DFT results

Task: estimate the r2SCAN result for hexagonal Mg3BN3 in P6_3/m.
Answer: mass density 2.96 g/cc, energy above the convex hull of competing phases 40 meV per atom and atomization energy per atom 4.68 eV per atom
Experimentally, Mg3BN3 (tetragonal, high-pressure phase) has a density of 2.8 g/cm³ (calculated from lattice parameters).

Task: estimate the r2SCAN result for orthorhombic K2ZnO2 in Ibam.
Answer: net magnetic moment μ 0.00 μ_B/atom

Task: estimate the r2SCAN result for hexagonal BaInSn in P-6m2.
Answer: V/N 35.3 Å3/atom

Q: What does r2SCAN+rVV10 give for orthorhombic NaOH?
A: The calculated monolayer Eg,dir − Eg is 0.00 eV, the depth of the highest occupied state below the vacuum level in an isolated layer is 4.37 eV, the work function difference ΔΦ between the two faces of a free-standing layer is 0.00 eV, the calculated bandgap difference ΔEg (isolated layer minus bulk crystal) is -0.28 eV and the areal magnetization of an isolated monolayer is 0 μB per nm².

Q: What does r2SCAN+U give for tetragonal CoF3 in P4_2/mnm?
A: The energy above the convex hull of competing phases is 30 meV per atom.

Q: What does r2SCAN give for tetragonal Hf3Ir2Pt7 in P4/mmm?
A: The V/N is 15.9 Å3/atom.

Task: estimate the HSE06 result for rhombohedral Cs3OCl in R-3.
Answer: calculated bandgap 2.40 eV

Task: estimate the r2SCAN result for cubic TlAuCl2 in Pa-3.
Answer: calculated minimum direct energy gap 3.67 eV

Task: estimate the PBE result for hexagonal LuNi3Ge2 in P6/mmm.
Answer: formation energy from the elements -0.51 eV per atom

Q: What does r2SCAN+rVV10 give for Rb2KAg2Cl5 in Immm?
A: The mass density is 3.48 g/cc, the energy above the convex hull of competing phases is 29 meV per atom and the atomization energy per atom is 3.16 eV per atom.

Q: What does r2SCAN+rVV10 give for rhombohedral AgAsSe2 in R-3m?
A: The V/N is 21.1 Å3/atom.
Experiment gives it a volume of 22.54 Å³/atom (diffraction).

Q: What does r2SCAN give for La3Lu4Th4 in I4/mmm?
A: The net magnetic moment μ is 0.00 μ_B/atom.

Q: What does r2SCAN give for YMnPd2 in Fm-3m?
A: The V/N is 18.4 Å3/atom.

Q: What does r2SCAN+rVV10 give for monoclinic Ba3Sn2O5(OH)4 in C2/m?
A: The V/N is 12.0 Å3/atom.

Task: estimate the r2SCAN result for Fe8Co2Be5Si5 in I4/m.
Answer: formation energy from the elements -0.23 eV per atom

Task: estimate the r2SCAN result for cubic TiW in Fd-3m.
Answer: V/N 16.1 Å3/atom

Q: What does r2SCAN give for tetragonal BeB2O4 in I-42d?
A: The mass density is 3.43 g/cc and the atomization energy per atom is 6.52 eV per atom.

Task: estimate the r2SCAN result for orthorhombic W2FeNiB2 in Pmn2_1.
Answer: shear modulus G 183 GPa and Young's modulus 459 GPa

Task: estimate the r2SCAN result for Cu2WS4 in P-42c.
Answer: formation energy from the elements -0.55 eV per atom

Q: What does r2SCAN give for monoclinic KLaSiS4 in P2_1?
A: The formation energy from the elements is -1.71 eV per atom.

Q: What does LDA give for L12 La3In (compare: elements)?
A: The V0 (LDA) is 29.49 Å3/atom, the E_f (LDA) is -0.336 eV per atom and the maximum local magnetic moment (LDA) is 0.00 μ_B.
Experimentally, it has a volume of 32.88 Å³/atom (diffraction).

Q: What does r2SCAN+rVV10 give for Pb2CdI6 in P-3m1?
A: The net magnetic moment μ is 0.00 μ_B/atom.

Task: estimate the r2SCAN+rVV10 result for tetragonal TiCuGaGe in P4/nmm.
Answer: V/N 14.7 Å3/atom

Task: estimate the PBE+U result for trigonal KCoFe3O7 in P3.
Answer: mass density 3.89 g/cc